First-principles data

According to DFT (LDA), Al3B2N5 (#160) has a ΔE_f of -1.3 eV per atom.

According to optB88-vdW, rocksalt NY (-3% uniaxial strain along [001]) has a total energy per atom referenced to zero strain of 14.26 meV atom⁻¹ and a σ (uniaxial, tension positive) of -10.78 GPa.

At the r2SCAN+SOC level, AgInTe2 (I-42d) (-1.6% biaxial strain in the (100) plane) shows a volume of 34 Å^3/atom. In the lab, unstrained AgInTe2 (I-42d) shows a volume of 33.02 Å³/atom (diffraction).

At the DFT-PBEsol level, MoZn3 (#123) shows a volume of 14 Å^3/atom.

According to r2SCAN+D3(BJ), InLa2SbTe6 (#8) has a volume of 37 Å^3/atom.

According to DFT-PBEsol, Ag2CdCl6Sr (#146) (remark: doubtful) has a hole effective mass m_h* harmonically averaged over directions of 1.562 mₑ.

According to hybrid DFT (HSE06), CuNiPt10 (#44) (remark: doubtful) has a volume of 15 Å^3/atom.

According to DFT (r2SCAN), GePdY2 (#38) has a volume of 23 Å^3/atom.